PBEsol gives NiNbAl2 (P4/mmm) a Debye temperature from elastic constants of 525.6 K. PBEsol predicts that RbSTeY (R3m, no. 160) has a Debye temperature from elastic constants of 237.4 K. r2SCAN gives BaCd2 (P6/mmm, no. 191) (remark: doubtful: it relaxed to a cell whose proportions differ from the given one's by over 8%) a Debye temperature from elastic constants of 129.8 K. LDA predicts that AuBiOS (Cmme, no. 67) has a Debye temperature from elastic constants of 221.6 K. PET-OMAD-S (machine-learned potential) gives La2YAlN (P4/mmm) a Debye temperature from elastic constants of 275.3 K. PBEsol predicts that ordered ZnS0.4Se0.2Te0.4 (I-4m2, no. 119) has a Debye temperature from elastic constants of 270.9 K. PBEsol gives AlP (Cmc2_1, no. 36) a Debye temperature from elastic constants of 526.5 K. In the lab, AlP (F-43m) shows a Debye temperature of 687 K (300 K). PBEsol gives ordered ZrAl0.5In0.5 (I4/mmm, no. 139) a Debye temperature from elastic constants of 341.8 K. PBEsol gives AuLaZn2 (R3m, no. 160) a Debye temperature from elastic constants of 184.1 K. PET-OMat-S (machine-learned potential) predicts that InAl3PSb3 (Pmm2) has a Debye temperature from elastic constants of 270.3 K. PBEsol predicts that ZrN (P63/mmc) has a Debye temperature from elastic constants of 668.7 K. Experimentally, ZrN (Fm-3m) has a Debye temperature of 515 K (calorimetric, heat capacity). PBEsol gives ZnInGaSe3Te (P1) a Debye temperature from elastic constants of 211.8 K. PBEsol gives Br2Cl2CsGeRb (I4mm, no. 107) a Debye temperature from elastic constants of 149.0 K. r2SCAN gives AuO4Sb (C2/c, no. 15) a Debye temperature from elastic constants of 252.8 K. PBEsol gives AsO6SbSc2 (R3m, no. 160) a Debye temperature from elastic constants of 370.6 K. PBEsol gives ordered MoTa0.5Nb0.5C2 (Pmmm, no. 47) a Debye temperature from elastic constants of 675.1 K.